## MgCd4Te5 (100) surface in Imm2, no. 44, film 9.3 angstroms in thickness
PBE results
electron affinity (EA): 3.85 eV

## CdZn5S3Se3 in P3m1
PBEsol results
calculated widest DOS gap near the Fermi level E_F: 0.771 eV
calculated energy gap between occupied and unoccupied states: 0.771 eV

## Ag7In3 in P3m1
PBE+D3(BJ) results
near-Fermi-level density of states (DOS, window half-width ≈ 0.4 eV): 0.324 states/eV per atom

## MgCr2O4 in I41/amd, no. 141, neutral point defect Cr_Mg, periodic cell with 28 atoms
LDA results
calculated energy gap between occupied and unoccupied states: 0.000 eV

## InGaN2 in Cm, (010) surface, 6.7 Å film
r2SCAN+D3(BJ) results
remark: doubtful: it includes the strain energy of another functional's geometry
surface energy γ: 1.77 J m⁻²

## Bi2Sb2SeSTe4, neutral point defect V_Te (site 2 of 4) in a sheet, relative to the pure elements, supercell of 20 atoms
MACE-MPA-0 (machine-learned potential) results
formation energy: 1.38 eV

## trigonal Te in P3121, no. 152
PBEsol results
unit-cell edge length a: 4.315 Å
c-axis length: 5.961 Å
lab value: a = 4.456, c = 5.928 Å (293 K, selected value from a critical compilation)

## In8RuP6As3 in Cm, no. 8, long dopant–dopant distance
PBEsol results
remark: doubtful
defect pairing energy (negative when pairing is favourable): -0.151 eV